crystal & space group & case & theory & cell volume per atom [Å3/atom] & expt. \\
\hline
monoclinic Ca$_3$WInAs$_5$ & Cm & nonmagnetic calculation & r²SCAN & 25.1 & - \\
Lu2FeCoC2 & P42/mcm & - & r²SCAN & 14.5 & - \\
cubic Li$_3$AlN$_2$ & Ia$\bar{3}$ & - & r²SCAN & 8.7 & volume 8.87 Å³/atom (diffraction) \\
ScSi2O6 & I4/mcm & - & r²SCAN & 10.2 & - \\